Calculated properties

AgGaSeTe (R3m); r²SCAN+D3(BJ); N(E) within ~0.2 eV of EF: 0.705 states/eV per atom
FePt₂Zn (P4/mmm, No. 123); N12; mean atomic volume: 13.8 Å^3/atom
MnAu₅ (Pmmn, No. 59); SevenNet-0 (machine-learned potential); VRH shear modulus G: 12.97 GPa; Young's modulus (Voigt–Reuss–Hill average): 37.53 GPa; Hill-averaged Poisson ratio: 0.447; longitudinal sound velocity vl (polycrystalline): 2.862 km/s; transverse elastic wave velocity in the polycrystal: 0.887 km/s; Debye temperature ΘD from the average sound velocity: 116.0 K
Dy2IrRu3Si4 (C222); PBEsol; enthalpy of formation: -0.98 eV atom⁻¹
Se₂S (P1, No. 1), (001)-plane biaxial strain: -1.2%; r²SCAN+rVV10 (remark: doubtful); directional harmonic mean hole mass ⟨1/mh*⟩⁻¹: 1.375 m0
CoNiAlSi₂ (Pm, No. 6); r²SCAN; mean atomic volume: 12.3 Å^3/atom
AlH₃ (R-3c, No. 167), pressurized to 10 GPa; PBEsol; directional harmonic mean hole mass ⟨1/mh*⟩⁻¹: 0.712 m0
Mg₃STe₂ (Imm2, No. 44); PBEsol; Debye temperature ΘD from the average sound velocity: 216.4 K
MoOs₃ (Pmmn, No. 59), (100)-plane biaxial strain: +0.75%; HSE12s; mean atomic volume: 14.2 Å^3/atom
Sr2AlNbO6 (Fm-3m), +2.25% biaxial strain in the (111) plane, other dimensions held; HSE06; calculated minimum vertical band gap: 4.432 eV; total energy per atom referenced to zero strain: 16.03 meV/atom; mean in-plane stress σ∥ (positive = tensile): 9.256 GPa
MgLaPtIn3 (Pmma); rMS-RPBEl (remark: doubtful: it includes the strain energy of another functional's geometry); enthalpy of formation: -0.66 eV atom⁻¹
Ag₂CoSiTe₄ (I-42m, No. 121); r²SCAN; mean atomic volume: 29.2 Å^3/atom
Pt₃Fe₂Co (Pmm2, No. 25); PET-OMat-S (machine-learned potential); VRH shear modulus G: 52.78 GPa; Young's modulus (Voigt–Reuss–Hill average): 142.6 GPa; Hill-averaged Poisson ratio: 0.351; longitudinal sound velocity vl (polycrystalline): 3.899 km/s; transverse elastic wave velocity in the polycrystal: 1.867 km/s; Debye temperature ΘD from the average sound velocity: 260.5 K
KInMo2O8 (P-3m1); r²SCAN; enthalpy of formation: -2.17 eV atom⁻¹
Sb₂Te₃ (P-3m1, No. 164), uniaxially strained by +3% along [1-100], zero transverse strain; r²SCAN+D3(BJ); total energy per atom referenced to zero strain: 5.998 meV/atom; uniaxial stress σ (positive in tension): 1.913 GPa
In₄Ga₂Sb₃As₃ (P-4m2, No. 115); SG4; enthalpy of formation: -0.07 eV atom⁻¹
Ba₃SrGe₂O₈ (Amm2, No. 38), [100]–[010] shear strain: +1.5%; r²SCAN; me*: 0.43 m0
SiO2 (Cc); r²SCAN; mean atomic volume: 15.1 Å^3/atom; vs expt.: volume = 14.74 Å³/atom (diffraction)
LaPt₂Sn₂ (P4/nmm, No. 129); PET-OMAD-S (machine-learned potential); lowest zone-centre optic mode frequency (negative when imaginary): -43.70 cm⁻¹
orthorhombic Sb₂Se₃, [001]–[010] shear strain: +1.5%; r²SCAN+D4; calculated minimum vertical band gap: 1.171 eV; vs expt.: unstrained Sb2Se3 (orthorhombic, Pnma): smallest direct gap = 1.17 eV (298 K)
AlB₅N₄P₂ (P-6m2, No. 187); rev-vdW-DF2; me*: 0.41 m0
Sc2AlSe (R3m); PET-MAD-S 1.6 (machine-learned potential); mean atomic volume: 21.5 Å^3/atom
Rb₂NaCrI₆ (P-3m1, No. 164); PBEsol; mean atomic volume: 41.0 Å^3/atom
BaCaSbH (P6₃mc, No. 186); HSE06; me*: 0.89 m0
TiMo4 (I4/m); optPBE-vdW; N(E) within ~0.2 eV of EF: 0.627 states/eV per atom
GaAl₄P₄As (R3m, No. 160), [0001]–[11-20] shear strain: +1.2%; PBEsol; threshold energy for strong absorption (10 per micrometer): 2.937 eV; optical reflectance for 589 nm light: 31.41 %; refractive index at a wavelength of 589 nm: 3.549; imaginary refractive index (589 nm): 0.045; refractive index at a wavelength of 193 nm: 1.212; imaginary refractive index (193 nm): 2.779
post-perovskite MgGeO3 (Cmcm), +0.5% biaxial strain in the (001) plane; PBEsol; total energy per atom referenced to zero strain: 0.518 meV/atom; mean in-plane stress σ∥ (positive = tensile): 2.072 GPa
Ta₆MoCo₅ (Immm, No. 71); mBEEF (remark: not the ground state; doubtful: it includes the strain energy of another functional's geometry); enthalpy of formation: -0.25 eV atom⁻¹
Ti₃PbO (Pm-3m, No. 221); r²SCAN+rVV10; net magnetization: 0.78 μB per atom
Bi2AsS (R-3m); r²SCAN; cell parameter a: 4.047 Å; c: 22.18 Å; ρ_calc: 8.310 g/cm^3; nearest-neighbor distance averaged over all atoms: 2.972 Å
CuCNTe (P6₃mc, No. 186); LDA; stiffness matrix element C13: 30.34 GPa; stiffness matrix element C33: 165.7 GPa; stiffness matrix element C44: 5.57 GPa; Hill-averaged Poisson ratio: 0.380; longitudinal sound velocity vl (polycrystalline): 3.986 km/s; transverse elastic wave velocity in the polycrystal: 1.755 km/s
BaMg₂LaFe (P4/mmm, No. 123), (001)-plane biaxial strain: +2%; PBEsol+DMFT; largest paramagnetic-state d-shell local moment at long times: 0.570 μB; maximum instantaneous local moment of a d shell: 1.786 μB; effective mass enhancement: 1.326